Simulation summary

r2SCAN meta-GGA predicts that a neutral B vacancy (site 3 of 3) in Sr2H3B5O11 in C2 (42-atom cell, from the pure elements) has a formation energy of 9.25 eV.

PBEsol+SOC gives Se_Ni (site 2 of 3) in rhombohedral Ba₆Ni₅O₁₅ in R32, #155 (1 in 5) a total spin moment ms of the cell of 3.993 Bohr magnetons, a maximum atom-resolved spin moment of 1.435 Bohr magnetons and a largest absolute orbital contribution to an atom's magnetic moment of 0.114 Bohr magnetons.

DFT (PBEsol) predicts that the orthorhombic HfTiN₂(010) surface in Pmmn, #59 (8.7 Å film) has a γ_surf of 1.64 J/m^2.

As measured, PbVO3Cl (Pnma) has a band gap of 2.25 eV (powder, diffuse reflectance). HSE06 hybrid DFT gives orthorhombic PbVO₃Cl in Pnma, #62 a calculated smallest direct gap of 3.551 eV.

DFT-LDA gives neutral V_Al (next to 3 As and 1 Sb) in triclinic InAl₃As₃Sb in P1, #1 (32-atom cell, from the pure elements) (remark: doubtful: it includes the strain energy of another functional's geometry) a formation energy of 3.62 eV.

HSE06 hybrid DFT gives Ge_In in trigonal Hf₃Fe₂In₃ in P31m, #157 (1 in 9) an electronic density of states near the Fermi level (within about 0.4 eV) of 0.518 states/eV per atom.

DFT (PBEsol) gives Li_Pd in cubic PdZn₇ in Fm3̄m, #225 (1 in 4) (remark: doubtful) a substitution energy E_sub of 0.87 eV.

WC predicts that Mg2Pd3Zn in P4/mmm has an electronic density of states near the Fermi level (within about 0.2 eV) of 0.301 states/eV per atom.

DFT-LDA predicts that neutral S_Se (site 1 of 3) in monoclinic Sc₄SSe₅ in C2/m, #12 (30-atom cell, from the pure elements) (remark: doubtful: it includes the strain energy of another functional's geometry) has a formation energy of -0.39 eV.

r2SCAN meta-GGA gives monoclinic CaSc₂Zn₉ in C2/m, #12 an electronic density of states near the Fermi level (within about 0.4 eV) of 0.516 states/eV per atom.

HSE06 hybrid DFT gives Pb_Hf (site 1 of 3) in tetragonal Hf₅Zr₂N₇ in I4/mmm, #139 (10% Pb) an electronic density of states near the Fermi level (within about 0.4 eV) of 0.259 states/eV per atom.

r2SCAN meta-GGA predicts that the (100) surface of TaNbSn in I4mm (8.8 Å film) has an electronic density of states near the Fermi level (within about 0.2 eV) of 0.662 states/eV per atom.

r2SCAN meta-GGA predicts that the hexagonal Pd₃Ni(0001) surface in P6₃/mmc, #194 (4.4 Å film) (remark: doubtful: the cells may be in different spin or electronic states, so their differences needn't come from the stated change) has an electronic density of states near the Fermi level (within about 0.2 eV) of 0.815 states/eV per atom and a spin polarization near the Fermi level of -54.49 %.

HSE06 hybrid DFT predicts that neutral V_In (next to 12 Cu and 4 In) in trigonal HfCu₈In₃ in P3m1, #156 (36-atom cell, from the pure elements) (remark: doubtful: it includes the strain energy of another functional's geometry) has a formation energy of 0.36 eV.

DFT (PBEsol) gives neutral Zr_Cu (next to 1 Cu, 2 S, 2 Te and 2 Zr) in triclinic Cu₂ZrSTe₂ in P1̄, #2 (24-atom cell, from the pure elements) (remark: doubtful) a formation energy of -0.09 eV.

r2SCAN+D3(BJ)-ATM predicts that Cu_Hg in orthorhombic RbHg₂F₅ in Immm, #71 (1 in 10) has a total spin moment ms of the cell of 1 Bohr magnetons and a maximum atom-resolved spin moment of 0.770 Bohr magnetons.

MEAM (force field) predicts that the tetragonal MnFe₂Ni₃(101) surface in P4/nmm, #129 (9.9 Å film) has a γ_surf of 2.19 J/m^2.

WC gives the tetragonal YRhPO(101) surface in P4/nmm, #129 (10.5 Å film) (remark: doubtful) a work function Φ of 4.35 eV.

HSE06 hybrid DFT gives a (100) thin film of ZrPd₂Al₅ (about 10 Å thick (on the ordered crystal's own axes), with Ga for the outermost Al) an electronic density of states near the Fermi level (within about 0.2 eV) of 0.287 states/eV per atom.

HSEsol predicts that neutral Mg_Sn in tetragonal Mg₂YSnN in P4/mmm, #123 (30-atom cell) has an electronic density of states near the Fermi level (within about 0.4 eV) of 0.138 states/eV per atom.

HSE06 hybrid DFT gives Ba_Rb in monoclinic Rb₂PdCl₄F₂ in C2/m, #12 (1 in 8) (remark: doubtful: a missing or small moment may come from starting with too little spin, or none) a calculated widest gap in the density of states around EF of 2.188 eV, a total spin moment ms of the cell of 0.000 Bohr magnetons and a maximum atom-resolved spin moment of 0.000 Bohr magnetons.

rev-vdW-DF2 predicts that monoclinic MnFePt₂Ni₈ in C2/m, #12 (remark: doubtful: it includes the strain energy of another functional's geometry) has a ΔHf of -0.10 eV/atom.

r2SCAN meta-GGA predicts that a (112̄0) thin film of LaZrPd₂Sb₂ (about 9 Å thick (on the ordered crystal's own axes), with Gd for the outermost La) has an electronic density of states near the Fermi level (within about 0.2 eV) of 0.348 states/eV per atom, a spin polarization near the Fermi level of 65.13 % and a maximum atom-resolved spin moment of 7.244 Bohr magnetons.

r2SCAN+rVV10 predicts that the monoclinic CrP₂(100) surface in C2/m, #12 (14.1 Å film) has a work function Φ of 4.70 eV.

r2SCAN meta-GGA predicts that triclinic AlGaP₂Te₄Se₄ in P1, #1 has a ΔHf of -0.25 eV/atom.

r2SCAN+rVV10 predicts that MgS in P42/mnm has a calculated widest gap in the density of states around EF of 3.992 eV and a calculated gap between the highest occupied and lowest unoccupied levels of 3.992 eV.

Experiment gives FeVO4 (P-1) an ordered moment of 4.51 μB (for Fe, the largest of three sites, along the ellipse's major axis, at 2 K, by neutron diffraction). Experiment gives FeVO4 (phase I, P-1) a band gap of 2.1 eV. HSE06 hybrid DFT gives FeVO4 in I-4m2 a calculated widest gap in the density of states around EF of 3.773 eV, a calculated gap between the highest occupied and lowest unoccupied levels of 3.773 eV and a maximum atom-resolved spin moment of 4.104 Bohr magnetons.

B3PW91 predicts that Nb_Ge (site 2 of 2) in trigonal Ge₃N₄ in P31c, #159 (1 in 12) has a calculated widest gap in the density of states around EF of 2.236 eV, a calculated gap between the highest occupied and lowest unoccupied levels of 1.329 eV, a total spin moment ms of the cell of 1 Bohr magnetons and a maximum atom-resolved spin moment of 0.703 Bohr magnetons.

rVV10 gives Sb_Te in orthorhombic W₂Se₃Te in Pmm2, #25 (1 in 4) a substitution energy E_sub of 1.17 eV.

DFT (PBEsol) gives trigonal MgCd₃Se₃Te in P3m1, #156 a ΔHf of -0.65 eV/atom.

HSE06 hybrid DFT predicts that Ca_Pt in alpha-Pt₂Si (1 in 16) has a substitution energy E_sub of 2.51 eV.

HISS gives neutral V_Nb (site 3 of 3) in monoclinic Nb₅TiC₆ in C2/m, #12 (36-atom cell) an electronic density of states near the Fermi level (within about 0.4 eV) of 0.218 states/eV per atom.